Simulation summary

We ran r2SCAN+rVV10 on the K1 Te3 W3(01-12) surface in #148 and found that its E_surf is 0.6 J m⁻².
When Ce16 Cu2 O40 Zr3 in #81 is calculated with DFT (r2SCAN), the total magnetic moment per atom is 0.0 μ_B/atom.
We ran DFT (r2SCAN) on a neutral nitrogen vacancy (VN) in Li13 N28 W15 in #12 and found that its net magnetic moment of the vacancy supercell relative to the pristine supercell is 0.00 μ_B.
We ran RPBE on the Be2 Ni3(001) surface in #123 and found that its adsorption energy of atomic hydrogen at the GGA-RPBE level is -0.46 eV, its ΔE_OH* (RPBE) is -0.20 eV and its relative adsorption energy Ead(H) − Ead(OH) at the RPBE level is -0.25 eV.
We ran r2SCAN+rVV10 on As8 Ba1 La9 S1 Se1 in #8 and found that its ΔHf is -2.0 eV/atom.
We ran DFT (r2SCAN) on Ca2 Li2 Sn2 Te5 in #164 and found that its ΔHf is -1.1 eV/atom.
As measured, Ba4 O1 Sb2 (I4/mmm) has a volume of 33.55 Å³/atom (diffraction). We ran DFT (r2SCAN) on Ba4 O1 Sb2 in #129 and found that its volume per atom is 39 Å3/atom.
We ran r2SCAN, from the Fermi surface on β1-Cu3Al and found that its average plasma frequency ωp is 9.25 eV.
When F18 Na3 Sr2 Th3 in #217 is calculated with DFT (r2SCAN), the total magnetic moment per atom is 0.0 μ_B/atom.
When Au2 N4 Zr5 in #194 is calculated with DFT (r2SCAN), the theoretical Eg is 0.0 eV.
When the Cu1 Gd2 O4(103) surface in #139 is calculated with r2SCAN+U+rVV10, the VBM depth below vacuum is 5.7 eV.
We ran hybrid DFT (HSE06) on Gd2 Hf1 O5 in #63 and found that its theoretical Eg is 5.4 eV.
We ran DFT (r2SCAN) on the (11-20) surface of PaMnRu2 in R-3m and found that its work function is 3.9 eV.
When the (001) surface of Zr2NbTe2 in I4/mmm is calculated with r2SCAN+rVV10, the work function is 4.1 eV.
We ran r2SCAN+rVV10 on Al1 Ga1 K2 Te4 in #121 and found that its total magnetic moment per atom is 0.0 μ_B/atom.
When B3 Ca1 Ga1 O7 in #67 is calculated with a search for surface states (r2SCAN) (remark: may differ on a face or cut of like energy), the theoretical portion of the bandgap spanned by surface states is 0.89 eV, the theoretical extension of filled surface states into the gap from the valence band edge is 0.23 eV and the theoretical band gap narrowing due to unoccupied surface states is 0.66 eV.
When Al1 In1 N2 in #1 is calculated with r2SCAN+rVV10, the shear modulus G is 85 GPa and the E is 220 GPa.
We ran DFT (r2SCAN) on CaSnTeO6 in P312 and found that its crystal density is 5.25 g/cm^3, its decomposition energy ΔEd (compound minus competing phases) is -16 meV per atom and its cohesive energy per atom is 4.69 eV/atom.
We ran the study of adsorption in BEEF-vdW (on RPBE's structures) on the Ge1 Ni2 Ti1(110) surface in #225 (slab: large) and found that its BEEF-vdW error estimate for E_ads(H) is 0.05 eV, its BEEF-vdW error estimate for E_ads(N) is 0.32 eV and its BEEF-vdW error estimate for the adsorption energy of hydrogen relative to that of nitrogen is 0.29 eV.
When the B1 Mo1 Tc2(131) surface in #63 is calculated with DFT (r2SCAN), the E_surf is 3.3 J m⁻².
Measurements on B1 K1 Mg1 O3 (P213) find a density of 2.543 g/cm³ (powder, X-ray density, X-ray diffraction). When B1 K1 Mg1 O3 in #198 is calculated with DFT (r2SCAN), the crystal density is 2.58 g/cm^3, the decomposition energy ΔEd (compound minus competing phases) is 3 meV per atom and the cohesive energy per atom is 5.50 eV/atom.
We ran DFT (r2SCAN) on Ba4Zr3TeO12 in Im-3m and found that its ΔHf is -3.2 eV/atom.
When Mg4 Se3 Te1 in #215 is calculated with r2SCAN+rVV10, the ΔHf is -1.3 eV/atom.
When ZnGeMoO6 in P42nm is calculated with hybrid DFT (HSE06), the theoretical Eg is 2.9 eV.
Experimentally, Mo1 O3 (orthorhombic alpha-Mo1 O3, Pnma) has a smallest direct gap of 3.2 eV (nanostructure, diffuse reflectance spectroscopy). When Mo1 O3 in #62 is calculated with r2SCAN+U, the theoretical Eg (direct) is 3.17 eV.
We ran HSE06+TS (on r2SCAN+rVV10's structures, with its gain from restacking) on Cu2 N1 S4 in #10 (scheme: MBD-FI, parts: layers) and found that its exfoliation energy from HSE06 with the Tkatchenko–Scheffler correction is 7.3 meV/Å².
We ran DFT (r2SCAN) on Ir1 S2 in #164 and found that its total magnetic moment per atom is 0.0 μ_B/atom.
When the Cu3 Hf1 O12 Ta3(10-10) surface in #148 is calculated with DFT (r2SCAN) (remark: perhaps lowered by a distortion), the E_surf is 0.1 J m⁻².
We ran r2SCAN+rVV10 on SrCaZn3Se5 in P213 and found that its ΔHf is -1.2 eV/atom.
We ran r2SCAN+rVV10 on Cs10LiBiCu4Nb4Te20 in C2 and found that its K0 is 16 GPa.
When Ba13LaAcSn13O42 in P1 is calculated with B3LYP, the volume per atom is 15 Å3/atom.
We ran DFT (r2SCAN) on the Al2 C2 Cr1(30-1) surface in #5 and found that its work function is 4.0 eV.